First-principles data

We ran MACE-MPA-0 (machine-learned potential) on skutterudite YOs4P12 and found that its bulk modulus is 197 GPa. As measured, it has a bulk modulus of 189 GPa (synchrotron powder XRD in diamond anvil cell to 10 GPa).
We ran CHGNet 0.3.0 (machine-learned potential) on Na2MnFeF6 (C2/m) (remark: not the ground state) and found that its bulk modulus is 44 GPa.
We ran DFT-PBEsol on WSe3 (Pm-3m) and found that its bulk modulus is 85 GPa.
We ran DFT-PBEsol on fcc Ti and found that its bulk modulus is 115 GPa. In the lab, Ti (α (hcp), P63/mmc) shows a bulk modulus of 108.4 GPa (293 K).
When ZrSiTe (P4/nmm) is calculated with PBE+D3(BJ), the bulk modulus is 78 GPa. When it is measured, the bulk modulus is 40.9 GPa (single crystal, high-pressure single-crystal X-ray diffraction).
When Bi2TiAlO6 (R3) is calculated with MACE-MPA-0 (machine-learned potential), the bulk modulus is 114 GPa.
We ran PET-OMat-S (machine-learned potential) on Ni4AgCuIn2 (Pm) and found that its bulk modulus is 131 GPa.
We ran SevenNet-0 (machine-learned potential) on TiV2NbO8 (Immm) and found that its bulk modulus is 222 GPa.
When TlPb (R-3m) is calculated with DFT-PBEsol, the bulk modulus is 38 GPa.
We ran PET-OMat-S (machine-learned potential) on ordered Ge0.25Si0.75 (P-4m2) and found that its bulk modulus is 80 GPa.
We ran MACE-MPA-0 (machine-learned potential) on ordered PbZr0.5Ti0.5O3 (Pmm2) (remark: doubtful: it relaxed to a cell whose proportions differ from the given one's by over 8%) and found that its bulk modulus is 64 GPa. In the lab, PbZr0.5Ti0.5O3 (alloy) shows a bulk modulus of 76 GPa (ceramic, sample possibly porous).
When Ba3PbO (Pm-3m) (with the lattice vectors of Sr3PbO) is calculated with PBE+D3(BJ), the bulk modulus is 80 GPa.